DFT (r2SCAN) predicts that TlBaLaF6 (P-6) has a calculated bandgap of 4.42 eV.
derived from strained cells' stresses (r²SCAN) gives LiSrBi (P6_3/mmc) (temperature: 600, bands: hse06, carriers: electrons, doping: 19) a longitudinal sound velocity of 3.5 km/s.
r²SCAN's bands with HSE06's correction to the gap (with spin-orbit coupling) gives LiHoS2 (R-3m) (temperature: 300, carriers: holes, doping: 19) (remark: 4f levels left out) a calculated SOC-corrected band gap of 2.71 eV.
hybrid DFT (HSE06) gives RbCaIrH6 (P3m1) a calculated smallest direct gap of 4.70 eV.
HSE06+D3 gives Li4P2S6 (P-31m) an atomic volume of 16.2 Å³ per atom. As measured, Li4P2S6 (P321) has a volume of 17.53 Å³/atom (298 K, diffraction).
DFT (r2SCAN) gives LiMgInSn (P4mm) an electrical resistivity at 300 K of 7.8 μΩ·cm.
r²SCAN+rVV10 predicts that orthorhombic BaI2 (Pnma) has a ρ of 5.19 g/cm^3 and a cohesive energy of the solid of 3.81 eV atom⁻¹. Experiment gives it a density of 5.15 g/cm³ (orthorhombic, 298 K) and a cohesive energy of 236.3 kcal/mol, or 3.416 eV per atom.
DFT (r2SCAN) predicts that Sr2AgBiS4 (Cmmm) has an electronic contribution to the dielectric constant of 8.14, a lowest optical phonon frequency of -72 cm⁻¹ and a highest zone-centre phonon wavenumber with the longitudinal-optical (LO) correction of 281 cm⁻¹.
r²SCAN+rVV10 predicts that PbPdF6 (R-3m) has an enthalpy of formation of -1.97 eV atom⁻¹.
r²SCAN, averaged at 300 K gives Li10Hf2MoN8 (C2/m) an average hole effective mass of 0.70 m_e.
hybrid DFT (HSE06) predicts that ZnZrNb2O8 (P2) has a calculated smallest direct gap of 4.92 eV.
r²SCAN+rVV10 gives SiCl2 (P21/m) a magnetization M of 0.00 μ_B/atom.